Computed values

[hybrid DFT (HSE06)] corundum-type In2O3, +2.25% shear, axes [0001] and [1-100]: calculated smallest direct gap = 2.760 eV, E_strain = 1.410 meV per atom, σ_shear = 1.496 GPa [experiment: unstrained In2O3 (Ia-3): band gap = 2.95 eV (ceramic, diffuse reflectance)]